First-principles data

At the a Pourbaix diagram (r2SCAN, with tabulated energies of ions and oxides) level, monoclinic B32Co3Mn5 in P2/m (pH: 0) shows a driving force to decompose in water at pH 0 and 0.3 V of 3.52 eV per atom, a share of its atoms other than O and H that dissolve or leave as gas at pH 0 and 0.3 V of 100 % and a volume of the solids with oxygen that it turns into at pH 0 and 0.3 V, over its own of 0.0.